DFT results

With r2SCAN+U, we obtain for Cs₄Na₂Cu₅AlF₂₄ (P1̄) a bulk modulus B of 48 GPa. With r2SCAN+U+rVV10, we obtain for CuPdO₂ (P4₂/mmc) a bulk modulus B of 178 GPa. With r²SCAN, we obtain for La₄Fe₃Ru (R3̄m) a bulk modulus B of 24 GPa. Calculations on Mg₇NiMn₆O₁₄ (P4mm) with r2SCAN+U yield a bulk modulus B of 164 GPa. Calculations on LuScAl₂O₆ (Pmc2₁) with r²SCAN yield a bulk modulus B of 225 GPa. With GGA-PBEsol, we obtain for TiTa₂V₂C₄As (P6₃/mmc) a bulk modulus B of 269 GPa. With r²SCAN, we obtain for NaCaSb (P4/nmm) a bulk modulus B of 34 GPa. With r2SCAN+U, we obtain for CuFe₂O₄ (P1̄) a bulk modulus B of 159 GPa. With r²SCAN, we obtain for Hf₂TaMoMn₅ (R3̄m) a bulk modulus B of 119 GPa. Calculations on Ba₅Mo₃Tc₂O₁₅ (R3̄m) with r²SCAN yield a bulk modulus B of 184 GPa. With r²SCAN, we obtain for Nb₄Mn₆BeZn (P3̄m1) a bulk modulus B of 103 GPa. With r²SCAN, we obtain for LiScCo₂Pd₂Sn₂ (P4mm) a bulk modulus B of 113 GPa. Calculations on Mg₂VO₃ (P2₁/m) with r2SCAN+U yield a bulk modulus B of 173 GPa. Calculations on LiBeSb (F-43m) with r²SCAN yield a bulk modulus B of 53 GPa. Calculations on K2NiF4-type Ba₂RuO₄ (I4/mmm) with r²SCAN yield a bulk modulus B of 120 GPa. With r²SCAN, we obtain for Cr₆Ga₃CN₂ (Cmcm) a bulk modulus B of 144 GPa. Calculations on Zr₃N₄ (Cmcm) with r²SCAN yield a bulk modulus B of 234 GPa. Experiment gives Zr3N4 (cubic (c-Zr3N4), I-43d) a bulk modulus of 219 GPa. With r²SCAN, we obtain for BeZnGe₂Sb₄ (I4̄2m) a bulk modulus B of 55 GPa. With r²SCAN, we obtain for Mn₂NiGe (I4/mmm) a bulk modulus B of 110 GPa. With r2SCAN+U+rVV10, we obtain for RbFe₁₂Si₁₆O₄₈ (C2) a bulk modulus B of 63 GPa. With r2SCAN+U, we obtain for Cu6B12O25 (C2) a bulk modulus B of 190 GPa. With r²SCAN, we obtain for PtHg3 (P4/nmm) a bulk modulus B of 59 GPa. With r²SCAN, we obtain for SrO2 (C2/c) a bulk modulus B of 77 GPa. With r²SCAN, we obtain for Ti₂MoFe₆ (R3̄m) a bulk modulus B of 158 GPa. With r²SCAN, we obtain for calcite-type AlBO₃ a bulk modulus B of 227 GPa. As measured, AlBO3 (R-3c) has a bulk modulus of 207.2 GPa (synchrotron powder XRD in a diamond anvil cell at room temperature). With r2SCAN+rVV10, we obtain for BaZrSe₃ (Pnma) a bulk modulus B of 50 GPa. Calculations on Bi₂Fe₂O₇ (Ima2) with r²SCAN yield a bulk modulus B of 115 GPa. With r2SCAN+U, we obtain for AlVO(BO₃) (Pnma) a bulk modulus B of 177 GPa. Calculations on Cs₂CuF₆ (I4/mmm) with r²SCAN yield a bulk modulus B of 19 GPa. Calculations on CaGeTe₂ (Pm) with r2SCAN+rVV10 yield a bulk modulus B of 35 GPa. Calculations on Ge₂ON₂ (C2/c) with r²SCAN yield a bulk modulus B of 58 GPa. Calculations on V2(CN2)N2 (C2/m) with r²SCAN yield a bulk modulus B of 91 GPa.